According to HSE06+D3, an isolated sheet of Hf₃ZrSe₆Te₂ in Cm, No. 8 (layer number N = 1) has a calculated band gap of 0.63 eV.
At the GGA-PBEsol level, Zn₃CdHg₂S₆ in P1, No. 1 shows a calculated band gap of 0.89 eV.
At the r2SCAN meta-GGA level, PdSeI₂(0 1 0) in P1̄, No. 2 (6.3-Å-thick slab) shows a calculated band gap of 0.00 eV.
At the DFT-LDA level, Ti₂Te₃ in C2/m, No. 12 shows a calculated band gap of 0.00 eV.
At the HSE06 hybrid DFT level, Ba₈AuIn₂ in C2/m, No. 12 shows a calculated band gap of 0.00 eV.
At the HSE06 hybrid DFT level, the (110) surface of Ba4PtAg2 in C2/m (13.5 Å film) shows a calculated band gap of 0.00 eV.
At the PBEsol+D3(BJ) level, NaAgC₂(1 1 0) in P4/mmm, No. 123 (13.1-Å-thick slab) shows a calculated band gap of 1.54 eV.
According to r2SCAN+SOC, HfMoSi in P-62m has a calculated band gap of 0.00 eV.
At the HSE06 hybrid DFT level, KAuC₂(1 1 0) in P4/mmm, No. 123 (12.0-Å-thick slab) shows a calculated band gap of 2.90 eV.
At the GGA-PBEsol level, the (10-10) surface of Hf2As in P-62m (12.5 Å film) shows a calculated band gap of 0.00 eV.
According to HSE06 hybrid DFT, ScNbO₄(0 1 0) in C2/c, No. 15 (10.5-Å-thick slab) (remark: doubtful: the cells may differ in a second way, such as a distortion that only some of them made, so their differences needn't come from the stated change) has a calculated band gap of 5.01 eV. As measured, bulk ScNbO4 (monoclinic wolframite-type, P2/c) has a band gap of 4.8 eV (powder, UV-vis diffuse reflectance).
At the HSE06 hybrid DFT level, a (010) film of GdSi (about 8 Å thick) shows a calculated band gap of 0.00 eV.